Calculated properties

Q: What does r²SCAN give for V4AlGeC2 (P-6m2, no. 187)?
A: The cell volume per atom is 11.8 A^3/atom.

Task: estimate the r²SCAN result for SmCo2P2 (I4/mmm).
Answer: calculated density 7.67 g/cm3, energy relative to the most stable decomposition products -15 meV atom⁻¹ and density of states at the Fermi level 0.32 per eV per atom

Q: What does r²SCAN0 give for Dy3TaO7 (C2221)?
A: The heat of formation is -3.79 eV/atom.

Q: What does AMSET without the carriers' screening of phonons (r²SCAN's bands fitted to HSE06's, with spin-orbit coupling) give for CdAlAsSe (R3m, no. 160)?
A: The thermoelectric power from AMSET for 10¹⁹ electrons/cm³ at 900 K is -196 μV/K, the electron POP scattering rate at 900 K (undoped crystal) is 79.0 per ps and the POP share of the total electron scattering rate at 900 K (pure crystal) is 94 %.

Q: What does Boltzmann equation in r²SCAN give for BiInTe (Pnma, no. 62)?
A: The ratio of largest to smallest principal lattice thermal conductivity at 300 K from the phonon Boltzmann equation at the r²SCAN level is 4.67, the 300 K lattice thermal conductivity (LTC) in the lowest-κ direction from r2SCAN Boltzmann transport calculations is 0.94 W/m-K, the r2SCAN average phonon linewidth-to-frequency ratio at 300 K is 1.0 % and the average lattice thermal conductivity at 300 K from the Boltzmann transport equation with r2SCAN is 2.32 W/m-K.

Q: What does r²SCAN give for a (2 1 1)-oriented inverse perovskite Ca3SnO surface?
A: The surface energy σ is 0.99 J/m².

Q: What does r²SCAN give for SmAuSn (P63mc, no. 186) (remark: 4f levels left out)?
A: The calculated band gap is 0.00 eV.

Task: estimate the r²SCAN+rVV10 result for GaCrSe3 (Pnma, no. 62).
Answer: cell volume per atom 23.6 A^3/atom
Measurements on GaCrSe3 (Pnma) find a volume of 23.41 Å³/atom (diffraction).

Q: What does r²SCAN+rVV10 give for the (310) surface of Ag2Te2S (C2/m)?
A: The surface energy σ is 0.33 J/m².

Q: What does r²SCAN give for BiScO4 (Cmmm, no. 65)?
A: The calculated band gap is 0.71 eV.

Task: estimate the PBEsol result for TiNi2 (Fd-3m).
Answer: bulk modulus 205 GPa

Task: estimate the r²SCAN result for Zr3O (R-3c, no. 167).
Answer: bulk modulus 139 GPa